How well do first-principles methods describe HfTe3O8 (Ia-3)?

### Volume
| source | value | notes |
|---|---|---|
| PBE0 | 15.59 Å³/atom | calculated |
| r²SCAN | 15.25 Å³/atom | calculated |
| HSE | 15.62 Å³/atom | calculated |
| measured | 14.99 Å³/atom | diffraction |